Calculated properties

Q: What does PBE0@PBE give for CsRbSnF<sub>6</sub> (space group P3m1) (+1% biaxial strain in the (10-10) plane)?
A: The theoretical smallest direct gap is 8.588 eV.

Task: estimate the PET-OMAD-S (machine-learned potential) result for Sn<sub>7</sub>Si (space group P3m1) (+0.75% biaxial strain in the (10-10) plane).
Answer: energy difference ΔE with respect to the unstrained lattice 0.927 meV per atom and average in-plane stress (tensile positive) 0.590 GPa

Q: What does r²SCAN give for Sr<sub>3</sub>Hf<sub>2</sub>ZrO<sub>9</sub> (space group P4/mmm) (-1.5% biaxial strain in the (001) plane)?
A: The cell length a is 4.058 Å, the lattice parameter c is 12.45 Å, the crystallographic density D<sub>x</sub> is 6.924 g/cm^3, the average nearest-neighbor distance is 2.204 Å, the shortest Hf–X distance (X in the first shell) is 2.029 Å and the distance from hafnium to the furthest atom in its first coordination sphere is 2.064 Å.

Task: estimate the r²SCAN result for Hf2TaNbC4 (space group C2/m) (-1.5% biaxial strain in the (001) plane).
Answer: average volume per atom 11.5 Å³ per atom

Task: estimate the MACE-MPA-0 (machine-learned potential) result for V<sub>3</sub>B<sub>4</sub> (space group Immm) (+0.8% biaxial strain in the (001) plane).
Answer: energy difference ΔE with respect to the unstrained lattice 2.542 meV per atom and average in-plane stress (tensile positive) 5.795 GPa

Task: estimate the PET-OMat-S (machine-learned potential) result for Li2GdIn (space group Fm-3m).
Answer: isotropic shear modulus μ (Hill approximation) 31.13 GPa, VRH-averaged elastic modulus E 74.38 GPa, stiffness matrix element C11 72.84 GPa, stiffness matrix element C12 24.46 GPa, stiffness matrix element C44 36.86 GPa and Poisson's ratio from the Hill-averaged bulk and shear moduli 0.195

Task: estimate the RPBE result for silver hydrogen fluoride (space group R-3m).
Answer: formation energy -1.38 eV per atom

Task: estimate the LDA (VWN) result for tungsten silicide (space group Fm-3m).
Answer: DOS within ~0.2 eV of E<sub>F</sub> 0.758 states/eV per atom

Task: estimate the r²SCAN result for TiMoN2 (space group P4/mmm) (remark: doubtful: it includes the strain energy of another functional's geometry).
Answer: formation energy -1.07 eV per atom

Q: What does vdW-DF give for RuNiTi<sub>2</sub> (space group P4/mmm) (at 6 GPa)?
A: The DOS within ~0.2 eV of E<sub>F</sub> is 1.014 states/eV per atom.

Task: estimate the r²SCAN result for In<sub>3</sub>GaS<sub>4</sub> (space group I422) (at 0.5 GPa).
Answer: average volume per atom 24.1 Å³ per atom

Q: What does PET-OMat-S (machine-learned potential) give for KFeTe<sub>2</sub> (space group C2/c) (remark: without LO-TO splitting)?
A: The top zone-centre optical mode is 247 cm⁻¹.

In the lab, CuI (F-43m) shows a bulk modulus of 36.6 GPa (powder, high-pressure neutron diffraction).
Q: What does PBE+D3 give for zinc-blende cuprous iodide?
A: The incompressibility is 46 GPa.

Q: What does GGA-PBE give for GeSi<sub>5</sub> (space group Pmma) (at 3 GPa)?
A: The theoretical smallest direct gap is 0.654 eV.

Task: estimate the WC result for NiAs-type molybdenum mononitride (space group P6<sub>3</sub>/mmc).
Answer: DOS within ~0.2 eV of E<sub>F</sub> 0.806 states/eV per atom and average Fermi velocity 3.614 10⁵ m/s

Q: What does r²SCAN+D3(BJ) give for Bi<sub>2</sub>Sb<sub>2</sub>S<sub>3</sub>Te<sub>3</sub> (space group R3m) (+3% biaxial strain in the (001) plane, other dimensions held) (remark: doubtful: the k-points may have missed a band edge, or a crossing of bands)?
A: The CBM effective mass is 0.42 m0.